Computed values

- Al4SbSiTe3 (C2/m): r2SCAN+D4 G 17 GPa, Young's modulus 42 GPa
- Co2Zn (No. 11): r2SCAN magnetic moment 1.13 Bohr magnetons per atom
- ytterbium (No. 225): r2SCAN, with the LDA for the positron positron bulk lifetime τb 224 ps
- GeIrRb (No. 129): r2SCAN cell volume per atom 33.0 Å^3/atom
- NbScSi2 (No. 11): r2SCAN magnetic moment 0.00 Bohr magnetons per atom
- Au2O4Sr (No. 88): HSEsol calculated minimum direct energy gap 3.40 eV, calculated electronic band gap Eg with SOC included 3.26 eV, mass density 9.53 g/cm3
- Ca2Fe2O5 (R-3m), transition: Néel: HSE06 fit to orders HSE06 Weiss constant from a fit to ordered spin states -643 K [observed: Ca2Fe2O5 (Pnma): Curie-Weiss temperature -615 K]
- HO2Tl (No. 36): the RPA on parting layers (on PBEsol's orbitals, with r2SCAN+rVV10's spacing and relaxation) ACFDT-RPA exfoliation energy E_exf 44.9 meV Å⁻²
- Ac3Pb4(113) slab (No. 63): r2SCAN+rVV10 surface energy 0.82 J/m2
- GdAl31O48 (P1): r2SCAN mass density 4.30 g/cm3, E_hull (compound itself excluded from the hull) 132 meV/atom, cohesive energy of the solid 6.34 eV atom⁻¹
- Ni2TaTe3 (No. 11): PBEsol K0 33 GPa
- Ba2Nb7O8Se2 (I4/mmm): r2SCAN E_f -2.35 eV atom⁻¹
- GeNi2Zn2(11-20) slab (No. 164): the study of adsorption in the RPA (on RPBE's orbitals and structures) RPA energy of CO bound to a single surface atom minus that at its lowest-energy other site 0.00 eV
- W14O41(O2) (P-1): r2SCAN E_f -2.24 eV atom⁻¹
- ZnAlPS (Pmc21), Cu on Zn's site: the study of a defect (r2SCAN, against HSE06's band edges, with one trapped carrier's self-interaction removed) defect formation energy for a midgap Fermi level, minimized over the allowed atomic chemical potentials 0.31 eV
- alpha-silver metavanadate: r2SCAN cell volume per atom 14.4 Å^3/atom [observed: volume 14.08 Å³/atom (diffraction)]